DFT-PBEsol gives the Ca_Mg defect (site 1 of 2) in Mg3WPt12 (No. 123) (1 in every 6 substituted) a density of states within about 0.4 eV of the Fermi level of 0.673 states/eV per atom.

r2SCAN+rVV10 predicts that the (111) surface of Ni8N (No. 225) (8.2 Å thick film) has a surface energy of 2.42 J/m2.

DFT (LDA) gives CaInO2Cl (C2/m) (remark: doubtful) a hole mass (harmonic mean over directions) of 3.683 m_e.

r2SCAN+D3(BJ) gives PdIn2 (No. 225) a density of states within about 0.2 eV of the Fermi level of 0.354 states/eV per atom and a mean Fermi velocity of 12.44 10⁵ m/s.

BEEF-vdW predicts that the (001) surface of RbNaCdO2 (No. 15) (4.8 Å thick film) has a calculated smallest direct gap of 1.076 eV.

hybrid DFT (HSE06) gives the V_Nb[0] defect in AlHfNbO6 (No. 102) (36-site supercell, all Δμ = 0 relative to the elemental phases) a formation energy of 17.26 eV.

DFT-PBEsol predicts that the (010) surface of Fe2Pt3 (No. 43) (12.9 Å thick film) (remark: doubtful: the cells may differ in a second way, such as a distortion that only some of them made, so their differences needn't come from the stated change) has a net magnetic moment of 1.44 μB/atom.

hybrid DFT (HSE06) gives the (100) surface of Pd8Au (No. 139) (16.5 Å thick film) (remark: doubtful: it includes the strain energy of another functional's geometry) a surface energy of 1.55 J/m2.

hybrid DFT (HSE06) gives a neutral Nb vacancy in NbIrNi4 (F-43m) (24-atom cell, from the pure elements) (remark: doubtful: it includes the strain energy of another functional's geometry) a formation energy of 2.96 eV.

DFT (r2SCAN) predicts that Hf4Ti4C5 (No. 160) has a lattice constant a of 6.349 Å and a lattice constant c of 15.49 Å.

HISS+SOC predicts that the (010) surface of Sr2PdO4 (No. 55) (9.8 Å thick film) has a calculated smallest direct gap of 3.076 eV.

HSE12s gives the (001) surface of CsO4Br (No. 141) (14.8 Å thick film) a calculated band gap of 6.30 eV.

AM05 gives the (100) surface of β-MoB (Cmcm) (6.3 Å film) (remark: doubtful: it includes the strain energy of another functional's geometry) a surface energy of 4.25 J/m2.

DFT (r2SCAN) gives the (110) surface of MgNb2Ir3 (No. 123) (8.2 Å thick film) a work function of 4.47 eV.

DFT-PBEsol predicts that BaSr7Pd2Au6 (No. 42) has a density of states within about 0.4 eV of the Fermi level of 0.526 states/eV per atom and an energy of mixing from Sr4PdAu3 and Ba4PdAu3 in the Pmm2 structure of 1.911 meV/atom.

SG4 predicts that the Se_i[0] defect in RbAg3Se2 (No. 12) (36-site supercell, all Δμ = 0 relative to the elemental phases) (remark: doubtful: it includes the strain energy of another functional's geometry) has a formation energy of 0.89 eV.

DFT (r2SCAN) gives metallic silver (No. 63) a volume of 17.3 Å³/atom. Measurements on Ag (Fm-3m) find a volume of 17.05 Å³/atom (293 K, diffraction).

HISS gives Ag substituting for Pd in Be12Pd (I4/mmm) (1 in 4) a density of states within about 0.4 eV of the Fermi level of 0.142 states/eV per atom.

DFT (r2SCAN) predicts that the (110) surface of NaCl-type tin monoarsenide (8.1 Å thick film) has a mean distance to the nearest neighbour of 2.719 Å, a distance between the film's outermost nuclei of 6.886 Å and a shortest distance between two atoms of 2.704 Å.

HISS predicts that the (010) surface of Ba3Ge4 (No. 71) (10.0 Å thick film) (remark: doubtful: it includes the strain energy of another functional's geometry) has a surface energy of 0.75 J/m2.

hybrid DFT (HSE06) predicts that the Br_S defect in Cd4HgSTe4 (No. 160) (1 in every 4 substituted) has a substitution energy of 0.32 eV.

vdW-DF2 gives the (110) surface of Ru2NiGeSi2 (P4/mmm) (8.4 Å film) (remark: doubtful: it includes the strain energy of another functional's geometry) a surface energy of 0.34 J/m2.

hybrid DFT (HSE06) predicts that the (100) surface of Fe2CoPt (No. 119) (3.6 Å thick film) (remark: doubtful: it includes the strain energy of another functional's geometry) has a surface energy of 1.92 J/m2.

DFT-PBEsol gives the Co_Ni defect (next to 1 Pt and 7 Si) in PtNi3Si5 (No. 156) (1 in every 12 substituted) a density of states within about 0.4 eV of the Fermi level of 0.298 states/eV per atom.